First-principles data

Task: estimate the BKS (force field) result for coesite (SiO2) [C2/c] (+0.75% biaxial strain in the (001) plane).
Answer: volume per atom 12 A^3/atom
When unstrained SiO2 (C2/c) is measured, the volume is 11.45 Å³/atom (diffraction).

Task: estimate the PBE result for zinc-blende SiGe [F-43m, no. 216].
Answer: volume per atom 22 A^3/atom